Simulation summary

Task: estimate the OFR2 result for Y4CuZn (P4/mmm).
Answer: average volume per atom 25.1 Å³/atom

Q: What does SevenNet-l3i5 (machine-learned potential) give for Cs5AuO2Te (#123) (under uniaxial strain of +1.5% in the [001] direction)?
A: The average volume per atom is 40.7 Å³/atom.

Q: What does HSE06 hybrid DFT give for the Re-W-Cr compound ReWCr10 (#2) ((001)-plane biaxial strain: +2%)?
A: The average volume per atom is 12.2 Å³/atom.

Q: What does AM05 give for Sr2Sn3O8 (strontium tin oxide) (#12)?
A: The average volume per atom is 15.3 Å³/atom.

As measured, BaCu4As2 (R-3m) has a volume of 18.09 Å³/atom (diffraction).
Task: estimate the PET-OMat-S (machine-learned potential) result for BaCu4As2 (barium copper arsenide) (#166).
Answer: average volume per atom 18.2 Å³/atom

Task: estimate the r²SCAN+rVV10 result for ordered WSe1.5Te0.5 (#156).
Answer: average volume per atom 21.9 Å³/atom

Q: What does r2SCAN meta-GGA give for GaGe (F-43m)?
A: The average volume per atom is 23.3 Å³/atom.

Task: estimate the SevenNet-0 (machine-learned potential) result for Cs2InF5 (P4/mmm) (-1.5% biaxial strain in the (001) plane).
Answer: average volume per atom 24.4 Å³/atom